{"formula": "Cd3SnSe4", "sg": "No. 121", "xc": "PBEsol", "remark": "doubtful: the cell is unstable against strain in DFT", "elastic constant C11 [GPa]": 54.31, "elastic constant C12 [GPa]": 43.24, "elastic constant C13 [GPa]": 42.67, "elastic constant C33 [GPa]": 53.84, "elastic constant C44 [GPa]": -6.98}
{"formula": "LaCu", "sg": "R-3m", "xc": "HSE06", "remark": "doubtful: it includes the strain energy of another functional's geometry", "formation energy [eV per atom]": -0.1}
{"formula": "Nb8Pd", "sg": "I4/mmm", "xc": "r2SCAN", "remark": "without LO-TO splitting", "highest zone-center phonon [cm⁻¹]": 229}
{"formula": "MoRu3", "sg": "No. 221", "xc": "r2SCAN", "volume [Å³ per atom]": 14}
{"formula": "FrOsF6", "sg": "R-3m", "case": "+2% biaxial strain in the (10-10) plane", "xc": "r2SCANh", "largest spin moment on one atom [μB]": 1.709, "energy relative to the unstrained cell [meV/atom]": 1.337, "mean in-plane stress, positive in tension [GPa]": 0.517}
{"formula": "SiAs", "sg": "I4mm", "xc": "r2SCAN+rVV10", "density of states within about 0.2 eV of the Fermi level [states/eV per atom]": 0.192, "mean Fermi velocity [10⁵ m/s]": 15.84, "Drude plasma energy (mean over directions) [eV]": 8.158, "Drude plasma energy (in the basal plane) [eV]": 9.730, "Drude plasma energy (along c) [eV]": 3.206, "resistivity times mean free path, ρλ (mean over directions) [10⁻¹⁶ Ω m²]": 11.49}
{"formula": "cubic antiperovskite Ca3GeO", "sg": "No. 221", "case": "uniaxial strain ∥ [001]: -0.75%", "xc": "BEEF-vdW", "volume [Å³ per atom]": 21, "lab value": "unstrained Ca3GeO (Pm-3m): volume = 21.14 Å³/atom (diffraction)"}
{"formula": "SrCaCdAsSb", "sg": "No. 36", "case": "uniaxial strain ∥ [100]: +1%", "xc": "M11", "calculated band gap [eV]": 5.3}